Simulation summary

Compound & Space group & Case & Functional & Remark & Result & observed \\
\hline
orthorhombic CrSI & Pmmn & - & the RPA on parting layers (on PBEsol's orbitals, with r²SCAN+rVV10's spacing and relaxation) & - & RPA exfoliation energy 13.3 meV/Å^2 & - \\
monoclinic ordered Zr0.125Ti1.875SnO6 & C2 & - & r²SCANh & - & V/N 10.8 Å³/atom & - \\
tetragonal ScIn3S6 & I41/amd & - & DD-r²SCANH with spin-orbit coupling & - & calculated E_g 2.18 eV & - \\
Be8Sn8SbAs12P3 & C2 & (22-3) surface & r2SCAN & may be polar & surface energy 0.86 J m⁻² & - \\
orthorhombic Si2Se & Cmcm & - & HSE06 with spin-orbit coupling & - & difference between the direct and fundamental band gaps (HSE06+SOC) 0.00 eV; decrease in the HSE06 bandgap on including SOC 0.01 eV & - \\
tetragonal Zr3Si & P42/n & - & PBEsol & - & mean formation energy of a set of vacancies 2.63 eV & - \\
Ti2InN & P63/mmc & interstitial S & r2SCAN & with the framework broken & E_b of one added S atom -2.48 eV & - \\
Ag2HgGeSe3S & Cm & - & HSE06+D3 & - & calculated E_g^dir 0.85 eV; calculated SOC-corrected band gap 0.78 eV; mass density 6.42 g/cm³; E_compound − E_competing phases 24 meV atom⁻¹ & - \\
orthorhombic LaCu4Ag(110) surface & Cmmm & - & r2SCAN & - & surface energy 1.22 J m⁻² & - \\
tetragonal V3Si(130) surface & P42/n & - & r2SCAN & - & workfunction 4.18 eV & V3Si (A15 (beta-tungsten structure), Pm-3n): work function = 4.4 eV ((001) face, previous measurement quoted) \\
chalcopyrite AgAlS2 & - & neutral S vacancy & r²SCAN+rVV10 & - & change in total cell magnetization due to one vacancy 0.00 Bohr magnetons & - \\
hexagonal ordered Ba0.4Ca0.6AlSi & P-6m2 & - & r2SCAN & - & mass density 3.05 g/cm³; E_compound − E_competing phases -1 meV atom⁻¹; cohesive energy E_c 3.90 eV/atom; density of states at the Fermi level 0.39 per eV per atom & - \\
tetragonal LuNi2Si2(105) surface & I4/mmm & spin polarization neglected & r2SCAN & - & surface energy 1.83 J m⁻² & - \\
inverse trirutile Cr2WO6 & P42/mnm & - & r²SCAN+U+rVV10 & - & B_0 239 GPa & - \\
ilmenite-type MgSnO3 & R-3 & start: r²SCAN & G0W0@r²SCAN & - & lowest direct QP gap from one-shot GW starting from r2SCAN 5.68 eV; E_g,dir − E_g (G0W0 on r2SCAN) 0.22 eV & - \\
GdB & R-3m & - & r²SCAN+rVV10 & - & E_exf per unit area 113.6 meV/Å^2; non-dispersion part of the exfoliation energy 94.35 meV/Å^2 & - \\
orthorhombic BaNiAl4 & Cmcm & - & r2SCAN & - & modulus of rigidity (G) 48 GPa; Young's modulus of elasticity 114 GPa & - \\
monoclinic Sr2PdIn3(20-1) surface & Cm & - & r2SCAN & - & E_ad (intact H2S, r2SCAN) -0.53 eV & - \\
monoclinic SrNi3Sb2 & C2/m & - & r2SCAN & - & E_f -0.42 eV/atom & - \\
hexagonal Ni7Sn & P-6m2 & - & r2SCAN & - & modulus of rigidity (G) 73 GPa; Young's modulus of elasticity 195 GPa & - \\
monoclinic Li2NiMnTi2O8 & C2/m & - & r²SCAN+U & - & magnetization M 0.00 Bohr magnetons per atom & - \\
orthorhombic HfZr2N(010) surface & Cmc21 & - & r²SCAN+rVV10 & - & workfunction 3.48 eV & - \\
hexagonal LaAl5 & P6/mmm & - & r2SCAN & - & E_f -0.29 eV/atom & - \\
Fe2WO6 & Pbcn & - & r2SCAN & - & E_f -1.94 eV/atom & - \\
triclinic Zr7Ge(P2O7)8 & P-1 & - & PBE0 & - & V/N 14.4 Å³/atom & - \\
α-Zn2V2O7 & - & Na incorporated on the Zn sublattice & the study of a defect (r²SCAN, against HSE06's band edges) & - & mid-gap defect formation energy in the most favourable chemical-potential limit 1.05 eV & - \\
orthorhombic LaCo3Si2(211) surface & Imma & spin polarization neglected & r2SCAN & - & workfunction 3.91 eV & - \\
BaTe3 & P-421m & - & r2SCAN & - & B_0 26 GPa & - \\
Cs2Sr3Cl8 & C2/m & interstitial O & r²SCAN+rVV10 & - & E_b of one added O atom -0.72 eV; relaxation volume of one O interstitial -7.9 Å3; total magnetic moment of the cell with one extra O atom relative to the pristine cell 0.00 Bohr magnetons & - \\
1T-ZrS2 & - & - & r²SCAN+D4 & - & modulus of rigidity (G) 23 GPa; Young's modulus of elasticity 57 GPa & - \\
tetragonal Sc3Cu2Ag & P4/mmm & - & r²SCAN+rVV10 & - & B_0 97 GPa & - \\
C15b MgCu4Sn(111) surface & - & - & r2SCAN & - & surface energy 1.41 J m⁻² & - \\